PBEsol gives Ta6Pt7 [R-3m] a cell parameter a of 5.173 Å, a length of lattice vector c of 27.45 Å, a crystallographic density Dx of 19.20 g cm⁻³ and an average nearest-neighbor distance of 2.670 Å.

HSE06+D3 gives C2H6Cl5SeTa [Cmc21] a cell parameter a of 8.167 Å, a unit-cell edge length b of 12.11 Å, a length of lattice vector c of 10.94 Å, a crystallographic density Dx of 2.867 g cm⁻³ and an average nearest-neighbor distance of 1.633 Å.

r2SCAN+rVV10 predicts that C [R-3m] has a cell parameter a of 2.455 Å, a length of lattice vector c of 20.52 Å, a crystallographic density Dx of 2.235 g cm⁻³, an average nearest-neighbor distance of 1.418 Å, a shortest C nearest-neighbour distance of 1.418 Å and a longest C–neighbour distance in the first coordination sphere of 1.418 Å. Experimentally, C (phase not stated) has a density of 3.5 g/cm³ (293 K, higher of two allotrope values).

r2SCAN+rVV10 predicts that MgTeMoO6 [P21212] has a cell parameter a of 5.017 Å, a unit-cell edge length b of 5.248 Å, a length of lattice vector c of 8.794 Å, a crystallographic density Dx of 4.932 g cm⁻³, an average nearest-neighbor distance of 1.844 Å and a shortest Mo nearest-neighbour distance of 1.714 Å. As measured, MgTeMoO6 (P21212) has a = 5.038, b = 5.269, c = 8.899 Å (296 K, diffraction, on the paper's own axes).

PBEsol gives Y6Al2O [Fm-3m] a cell parameter a of 9.453 Å, a crystallographic density Dx of 4.744 g cm⁻³ and an average nearest-neighbor distance of 2.559 Å.

r²SCAN predicts that Hf6CoGa2 [P-62m] (at 8 GPa) has a cell parameter a of 7.575 Å, a length of lattice vector c of 3.249 Å, a crystallographic density Dx of 13.06 g cm⁻³, an average nearest-neighbor distance of 2.681 Å, a shortest Co nearest-neighbour distance of 2.502 Å and a longest Co–neighbour distance in the first coordination sphere of 2.502 Å.

PBEsol predicts that FeCo4In5 [P4/mmm] (+0.8% [110] uniaxial strain) has a cell parameter a of 3.070 Å, a length of lattice vector c of 15.69 Å, a crystallographic density Dx of 9.719 g cm⁻³, an average nearest-neighbor distance of 2.664 Å, a shortest Fe nearest-neighbour distance of 2.732 Å and a longest Fe–neighbour distance in the first coordination sphere of 3.220 Å.

PBEsol gives D019 WCo3 [P63/mmc] (NM calculation) a cell parameter a of 5.043 Å, a length of lattice vector c of 4.037 Å, a crystallographic density Dx of 13.47 g cm⁻³ and an average nearest-neighbor distance of 2.459 Å. As measured, WCo3 (DO19, P63/mmc) has a = 5.12, c = 4.12 Å.

HSE06 gives scheelite-type YVO4 (-1.5% [001] uniaxial strain) a cell parameter a of 5.039 Å, a length of lattice vector c of 11.03 Å, a crystallographic density Dx of 4.832 g cm⁻³, an average nearest-neighbor distance of 1.820 Å, a shortest Y nearest-neighbour distance of 2.359 Å and a longest Y–neighbour distance in the first coordination sphere of 2.363 Å. In the lab, unstrained YVO4 (I41/a) shows a = 5.032, c = 11.233 Å (powder, synchrotron X-ray diffraction). In the lab, unstrained YVO4 (zircon, I41/amd) shows a density of 4.25 g/cm³ (calculated from X-ray cell).

r²SCAN gives Ga7N2P5 [I-4m2] (+2.25% uniaxial strain along [001]) a cell parameter a of 3.658 Å, a length of lattice vector c of 36.73 Å, a crystallographic density Dx of 4.534 g cm⁻³, an average nearest-neighbor distance of 2.222 Å, a shortest N nearest-neighbour distance of 2.089 Å and a longest N–neighbour distance in the first coordination sphere of 2.089 Å.

r²SCAN predicts that PbGe3 [P-4m2] (+0.5% (110) biaxial strain) has a cell parameter a of 4.225 Å, a length of lattice vector c of 6.105 Å, a crystallographic density Dx of 6.476 g cm⁻³, an average nearest-neighbor distance of 2.565 Å, a shortest Ge nearest-neighbour distance of 2.520 Å and a longest Ge–neighbour distance in the first coordination sphere of 2.699 Å.

PBEsol predicts that rutile GeO2 [P42/mnm] has a cell parameter a of 4.426 Å, a length of lattice vector c of 2.887 Å, a crystallographic density Dx of 6.144 g cm⁻³, an average nearest-neighbor distance of 1.885 Å, a shortest O nearest-neighbour distance of 1.885 Å and a longest O–neighbour distance in the first coordination sphere of 1.917 Å. When GeO2 (P42/mnm) is measured, a = 4.403, c = 2.865 Å (rutile) and the density is 6.239 g/cm³ (α, tetragonal, 293 K).

r²SCAN predicts that BaZnPb2 [I4/mmm] (+1% [110] uniaxial strain) has a cell parameter a of 5.217 Å, a length of lattice vector c of 17.74 Å, a crystallographic density Dx of 8.489 g cm⁻³, an average nearest-neighbor distance of 3.305 Å, a shortest Ba nearest-neighbour distance of 3.279 Å and a longest Ba–neighbour distance in the first coordination sphere of 3.807 Å.

r2SCAN+rVV10 predicts that SrCaSCl2 [P2/m] has a cell parameter a of 7.259 Å, a unit-cell edge length b of 4.171 Å, a length of lattice vector c of 9.431 Å, a crystallographic density Dx of 2.786 g cm⁻³, an average nearest-neighbor distance of 2.794 Å and a lattice parameter β (conventional cell) of 105.7 degrees.

r²SCAN gives Ag2CuAsS4 [C2] a cell parameter a of 8.046 Å, a unit-cell edge length b of 10.35 Å, a length of lattice vector c of 5.687 Å, a crystallographic density Dx of 4.784 g cm⁻³ and an average nearest-neighbor distance of 2.309 Å.

HSE06 predicts that Ca2GeS4 [P21/m] (-1.2% uniaxial strain along [001]) has a cell parameter a of 6.580 Å, a unit-cell edge length b of 6.701 Å, a length of lattice vector c of 7.646 Å, a crystallographic density Dx of 2.897 g cm⁻³, an average nearest-neighbor distance of 2.376 Å and a shortest Ca nearest-neighbour distance of 2.827 Å. Experimentally, unstrained Ca2GeS4 (orthorhombic, Pnma) has a density of 2.66 g/cm³ (calculated from X-ray cell).

r²SCAN predicts that HfNb6C2N5 [Imm2] has a cell parameter a of 3.153 Å, a unit-cell edge length b of 4.421 Å, a length of lattice vector c of 22.22 Å, a crystallographic density Dx of 8.898 g cm⁻³ and an average nearest-neighbor distance of 2.198 Å.

r²SCAN gives TaNb2P3 [Immm] (P = 3 GPa) a cell parameter a of 3.562 Å, a unit-cell edge length b of 5.019 Å, a length of lattice vector c of 10.72 Å, a crystallographic density Dx of 7.963 g cm⁻³, an average nearest-neighbor distance of 2.480 Å and a mean bond length between the P site and its 6 nearest neighbours of 2.520 Å.

r²SCAN gives B-type Y2O3 (P = 10 GPa) a cell parameter a of 13.52 Å, a unit-cell edge length b of 3.448 Å, a length of lattice vector c of 8.457 Å, a crystallographic density Dx of 5.784 g cm⁻³, an average nearest-neighbor distance of 2.200 Å and a shortest O nearest-neighbour distance of 2.136 Å. Experimentally, Y2O3 (C2/m) has a = 13.892, b = 3.494, c = 8.614 Å (synchrotron powder XRD, on the paper's own axes). Experimentally, Y2O3 (monoclinic, C2/m) at ambient pressure has a density of 5.41 g/cm³ (theoretical (X-ray) density).

r²SCAN predicts that GeSe2 [Fdd2] has a cell parameter a of 12.43 Å, a unit-cell edge length b of 23.88 Å, a length of lattice vector c of 7.386 Å, a crystallographic density Dx of 4.193 g cm⁻³, an average nearest-neighbor distance of 2.368 Å and a shortest Se nearest-neighbour distance of 2.363 Å. Experimentally, GeSe2 (amorphous) has a density of 4.22 g/cm³.

r²SCAN predicts that Cs2Pb2STe2 [C2/m] has a cell parameter a of 15.49 Å, a unit-cell edge length b of 5.387 Å, a length of lattice vector c of 8.692 Å, a crystallographic density Dx of 5.149 g cm⁻³, an average nearest-neighbor distance of 3.075 Å and a lattice parameter β (conventional cell) of 120.7 degrees.

PBEsol gives LiCrS2 [C2/m] (P = 1.5 GPa) a cell parameter a of 5.789 Å, a unit-cell edge length b of 3.429 Å, a length of lattice vector c of 5.930 Å, a crystallographic density Dx of 3.472 g cm⁻³, an average nearest-neighbor distance of 2.409 Å and a shortest Li nearest-neighbour distance of 2.524 Å. As measured, LiCrS2 (ordered NiAs type, P-3m1) at ambient pressure has a density of 3.26 g/cm³ (X-ray density, X-ray diffraction).

r²SCAN gives SnGeSi4N8 [Pm] (+0.5% uniaxial strain along [100]) a cell parameter a of 7.862 Å, a unit-cell edge length b of 3.013 Å, a length of lattice vector c of 7.907 Å, a crystallographic density Dx of 4.233 g cm⁻³, an average nearest-neighbor distance of 1.759 Å and a shortest Sn nearest-neighbour distance of 1.940 Å.

PBEsol predicts that FeMnPtPd2Ni3 [Pm] has a cell parameter a of 4.546 Å, a unit-cell edge length b of 2.663 Å, a length of lattice vector c of 8.556 Å, a crystallographic density Dx of 11.35 g cm⁻³, an average nearest-neighbor distance of 2.542 Å and a lattice parameter β (conventional cell) of 101.1 degrees.

r²SCAN predicts that In3Ga4P6As [Cm] (-0.75% (100) biaxial strain) has a cell parameter a of 17.60 Å, a unit-cell edge length b of 3.975 Å, a length of lattice vector c of 9.759 Å, a crystallographic density Dx of 4.638 g cm⁻³, an average nearest-neighbor distance of 2.399 Å and a shortest P nearest-neighbour distance of 2.339 Å.

r²SCAN gives Mo2NiPt [Pmm2] a cell parameter a of 2.688 Å, a unit-cell edge length b of 4.355 Å, a length of lattice vector c of 4.831 Å, a crystallographic density Dx of 13.09 g cm⁻³, an average nearest-neighbor distance of 2.675 Å and a shortest Mo nearest-neighbour distance of 2.679 Å.

r²SCAN gives Mn2Ga5 [P4/mbm] (-3% (001) biaxial strain) a cell parameter a of 8.535 Å, a length of lattice vector c of 2.724 Å, a crystallographic density Dx of 7.673 g cm⁻³, an average nearest-neighbor distance of 2.566 Å, a shortest Mn nearest-neighbour distance of 2.561 Å and a longest Mn–neighbour distance in the first coordination sphere of 2.724 Å. As measured, unstrained Mn2Ga5 (P4/mbm) has a = 8.859, c = 2.709 Å (293 K, diffraction).

r²SCAN predicts that B11 TiAu [P4/nmm] (+3% biaxial strain in the (110) plane) has a cell parameter a of 3.345 Å, a length of lattice vector c of 6.273 Å, a crystallographic density Dx of 11.60 g cm⁻³, an average nearest-neighbor distance of 2.699 Å, a shortest Ti nearest-neighbour distance of 2.699 Å and a longest Ti–neighbour distance in the first coordination sphere of 3.345 Å. In experiments on unstrained TiAu (P4/nmm), a = 3.335, c = 6.028 Å.

PBEsol gives Ca2CdO3 [P-3m1] a cell parameter a of 3.380 Å, a length of lattice vector c of 8.104 Å, a crystallographic density Dx of 4.981 g cm⁻³ and an average nearest-neighbor distance of 2.363 Å.

r²SCAN gives La2Pd2Au3 [C2/m] (-0.75% (010) biaxial strain) a cell parameter a of 9.999 Å, a unit-cell edge length b of 4.443 Å, a length of lattice vector c of 7.224 Å, a crystallographic density Dx of 11.89 g cm⁻³, an average nearest-neighbor distance of 2.857 Å and a shortest Au nearest-neighbour distance of 2.804 Å.

HSE06+D3 predicts that CH4N2S [P-421m] (remark: doubtful: two programs disagree under rVV10) has a cell parameter a of 6.043 Å.

r²SCAN predicts that Sb2InSn [P4/mmm] (-2% biaxial strain in the (001) plane) has a cell parameter a of 4.228 Å, a length of lattice vector c of 6.161 Å, a crystallographic density Dx of 7.193 g cm⁻³, an average nearest-neighbor distance of 2.989 Å, a shortest In nearest-neighbour distance of 2.989 Å and a longest In–neighbour distance in the first coordination sphere of 3.081 Å.